{"formula": "Hf2TiSiO8", "sg": "I-4m2, No. 119", "case": "uniaxial strain ∥ [110]: +2.4%", "xc": "GW (G0W0@PBE)", "theoretical band gap [eV]": 6.1}
{"formula": "ordered Sr0.5Ca0.5TiO3", "sg": "Cmmm, No. 65", "case": "-2% biaxial strain parallel to (001)", "xc": "RPBE+U", "theoretical band gap [eV]": 2.4}
{"formula": "ordered InGa0.5Al0.5Se3", "sg": "R3, No. 146", "xc": "DFT-r2SCAN", "theoretical band gap [eV]": 0.2}
{"formula": "tungsten tin sulfide WSnS4", "sg": "P-6m2, No. 187", "xc": "DFT-HSE06", "theoretical band gap [eV]": 0.5}
{"formula": "BiSb3S6", "case": "two-dimensional crystal, uniaxially strained in-plane by +2%, normal to a shortest lattice vector, remaining dimensions unchanged", "xc": "PBE0@PBE", "theoretical band gap [eV]": 3.0}
{"formula": "GaBNAs", "sg": "P-6m2, No. 187", "xc": "RPBE+D3", "theoretical band gap [eV]": 0.7}
{"formula": "Cd2OS", "sg": "P3m1, No. 156", "case": "+3.6% biaxial strain parallel to (0001)", "xc": "DFT-PBEsol", "theoretical band gap [eV]": 0.0}
{"formula": "magnesium niobium oxide Mg2NbO4", "sg": "Imma, No. 74", "xc": "DFT-PBEsol", "theoretical band gap [eV]": 0.0}
{"formula": "Al2Ga4P3As3", "sg": "P1, No. 1", "case": "uniaxial strain ∥ [010]: -1%", "xc": "HSEsol", "theoretical band gap [eV]": 1.9}
{"formula": "GaPO4", "sg": "C222_1, No. 20", "case": "uniaxial strain ∥ [010]: -1.6%", "xc": "DFT-PBEsol", "theoretical band gap [eV]": 4.6, "observed": "unstrained GaPO4 (P3121): band gap = 7.1 eV"}
{"formula": "TiSn2 intermetallic", "sg": "I4/mcm, No. 140", "xc": "DFT (LDA)", "theoretical band gap [eV]": 0.0}
{"formula": "Zn2PbGeO6", "sg": "R3, No. 146", "case": "fixed Zn2SnGeO6 cell", "xc": "DFT-PBE", "theoretical band gap [eV]": 0.4}
{"formula": "In2BN3", "sg": "P6_3mc, No. 186", "xc": "HSE06@PBE", "theoretical band gap [eV]": 1.4}
{"formula": "barium cerium titanium oxide Ba2CeTiO6", "sg": "P4/mmm, No. 123", "xc": "DFT-PBEsol", "theoretical band gap [eV]": 2.1}
{"formula": "Mn6CuAl intermetallic", "sg": "P4/mmm, No. 123", "case": "fixed Ni6CuAl cell", "xc": "DFT-PBE", "remark": "doubtful", "theoretical band gap [eV]": 0.0}
{"formula": "ordered Sn0.25Si0.25Ge0.5", "sg": "Pm, No. 6", "case": "uniaxial strain ∥ [001]: +2%", "xc": "DFT (LDA)", "theoretical band gap [eV]": 0.0}
{"formula": "hafnium nitride Hf8N5", "sg": "P-4m2, No. 115", "case": "uniaxial strain ∥ [001]: +3.6%", "xc": "DFT-r2SCAN", "theoretical band gap [eV]": 0.0}
{"formula": "tetradymite-type Sb2SeTe2", "sg": "R-3m", "case": "+3% uniaxial strain along [11-20], other dimensions held", "xc": "PBE+D3(BJ)", "theoretical band gap [eV]": 0.0, "observed": "unstrained Sb2SeTe2 (R-3m): band gap = 0.34 eV (296 K, optical transmission)"}
{"formula": "HfZr2TiO8", "sg": "Pm", "case": "-2.25% biaxial strain in the (100) plane, other dimensions held", "xc": "DFT-PBEsol", "theoretical band gap [eV]": 3.2}
{"formula": "WSeTe", "case": "two-dimensional crystal, uniaxially strained by +1% along a shortest lattice vector, transverse dimensions unchanged", "xc": "HSE06@PBE", "theoretical band gap [eV]": 1.8}
{"formula": "Sr2MoCrO6", "sg": "P4/mmm", "xc": "DFT-PBE", "remark": "not the ground state; doubtful", "theoretical band gap [eV]": 0.0}
{"formula": "TlGaPAs", "sg": "Pmm2, No. 25", "xc": "PBEsol+D3", "theoretical band gap [eV]": 0.0}
{"formula": "ordered Hg0.5Cd0.5S", "sg": "P3m1, No. 156", "xc": "rev-vdW-DF2", "remark": "doubtful: the gap is so narrow that the bands may be crossed or inverted", "theoretical band gap [eV]": 0.1}
{"formula": "SrSnS2", "sg": "P21/c", "xc": "B3LYP", "theoretical band gap [eV]": 2.4}